Calculated properties

Task: estimate the MS2 result for Ga2AlAs3 (space group I-4m2).
Answer: mean atomic volume 22.7 Å³ per atom

Q: What does r²SCAN+rVV10 give for Ti6SiC2F6 (space group P-31m, no. 162)?
A: The mean atomic volume is 12.1 Å³ per atom.

As measured, TiSe2 (P-3m1) has a volume of 21.80 Å³/atom (diffraction).
Q: What does DFT (PBEsol) give for TiSe2 (space group Pbcn, no. 60)?
A: The mean atomic volume is 21.0 Å³ per atom.

Task: estimate the r2SCAN meta-GGA result for Ta3Ir3Cu4 (space group P3m1, no. 156).
Answer: mean atomic volume 14.6 Å³ per atom

Q: What does rev-vdW-DF2 give for AsCl5 (space group C2/m, no. 12) (at 0.5 GPa)?
A: The mean atomic volume is 25.5 Å³ per atom.

Q: What does BEEF-vdW give for r-BS?
A: The mean atomic volume is 14.6 Å³ per atom.

When C4H4N8O2 (P21/c) is measured, the volume is 10.03 Å³/atom (153 K, diffraction).
Task: estimate the r²SCAN+D4 result for C4H4N8O2 (space group P21/c, no. 14).
Answer: mean atomic volume 9.8 Å³ per atom

In the lab, C31H19N3 (Cc) shows a volume of 10.31 Å³/atom (102 K, diffraction).
Q: What does PET-OMat-S+D3(BJ) (machine-learned potential) give for C31H19N3 (space group Cc, no. 9) (remark: doubtful: the cell isn't fully relaxed)?
A: The mean atomic volume is 9.9 Å³ per atom.